In3GaScN5 (R3m) by PBE → m_e* 0.09 m_e
zinc-blende AlP, -1% (110) biaxial strain by HSE06 → calculated band gap 2.23 eV; vs experimental value: unstrained AlP (sphalerite, F-43m): band gap = 2.5 eV (298 K)
B2 CsI by PBE+D3(BJ) → B_0 12 GPa; vs experimental value: bulk modulus = 13 GPa (cubic, 293 K, polycrystalline average calculated from single-crystal elastic data)
Sc2TaBiN4 (P-6m2), uniaxial strain ε = -3% along [1-100] by PBE → volume per atom 12.2 Å^3/atom
NaCaNbBiO6 (F-43m) by PBEsol → ΔE_f -2.03 eV atom⁻¹
AuAsO2 (R-3m) by MACE-MPA-0 (machine-learned potential) → elastic stiffness coefficient c44 22.87 GPa, Poisson's ratio (Voigt–Reuss–Hill average) 0.364, aggregate compressional wave velocity V_P 3.860 km/s, v_t (polycrystal) 1.785 km/s, Debye temperature from elastic constants 242.1 K
Ag2Cu3NiSn2 (Pm) by PBE → shortest Sn–X distance (X in the first shell) 2.657 angstrom, maximum distance from Sn to its first-shell neighbors 3.106 angstrom
Cr2CN (P4/mmm), at 8 GPa by PBEsol → volume per atom 8.1 Å^3/atom
AlBNP (R3m) by r²SCAN (remark: without LO-TO splitting) → highest-frequency Γ mode without LO–TO splitting 837 cm^-1
ordered Al0.25Ga0.75Bi (P-43m) by r²SCAN (remark: doubtful) → N(E) within ~0.2 eV of E_F 0.028 states/eV per atom
WCrP2Cl2 (P-6m2) by PBEsol → N(E) within ~0.2 eV of E_F 0.822 states/eV per atom
Cd2SeTe (P3m1), +1.6% biaxial strain in the (0001) plane by bond-order (force field) → total energy per atom referenced to zero strain 4.164 meV per atom, ⟨σ_∥⟩ (tension positive) 1.311 GPa
ordered Al0.5In0.5N (Cm), -0.75% (001) biaxial strain by PBEsol (remark: doubtful) → static relative permittivity 10.8
Sn5C4Ge (R3m) by r²SCAN+rVV10 → density 6.581 g/cc, average distance from each atom to its closest neighbor 2.226 angstrom, unit cell dimension a 3.671 angstrom, cell length c 46.32 angstrom, mean distance between the Sn site and its first-shell neighbors 2.219 angstrom
wurtzite ZnS (P6_3mc), hexagonal wurtzite as starting point by PBE → relative energy E_rel vs. the R3m (form 1) polymorph 1.86 meV per atom
TiWO5 (Cc) by PBE → volume per atom 11.8 Å^3/atom
ordered Ge0.5Si0.5O2 (P-3m1), at 2 GPa by PBE → dilatation ΔV/V -1.536 %
Tl2TaNbO6 (P4/mmm), +3% uniaxial strain along [110] by LDA (remark: doubtful: the gap is so narrow that the bands may be crossed or inverted) → calculated direct gap E_g,dir 0.034 eV
NiPt (Pm-3m) by SevenNet-0 (machine-learned potential) → ΔE_f -0.05 eV atom⁻¹; vs experimental value: NiPt (P4/mmm): formation enthalpy = -19 kJ/mol (298 K, calorimetry)
WMo2S6 (Cm) by GFN1-xTB (tight binding) → volume per atom 17.3 Å^3/atom
Ga2SbBi (P4mm), at 6 GPa by PBE+D3(BJ) (remark: doubtful) → mean carrier speed at the Fermi energy 7.572 10⁵ m/s
LiNbO3-type ZnGeO3 (R3c), -2% (10-10) biaxial strain by LDA → direction-averaged hole mass m_h (harmonic mean) 2.683 m_e, total energy per atom referenced to zero strain 9.357 meV per atom, ⟨σ_∥⟩ (tension positive) -8.263 GPa
Ni4SiGeO8 (F-43m) by PBE → unit cell dimension a 8.223 angstrom, density 5.536 g/cc, average distance from each atom to its closest neighbor 1.829 angstrom, shortest O–X distance (X in the first shell) 1.676 angstrom, maximum distance from O to its first-shell neighbors 1.805 angstrom
cubic PbZrO3 (Pm-3m) by PBEsol (remark: doubtful: it includes the strain energy of another functional's geometry) → ΔE_f -2.53 eV atom⁻¹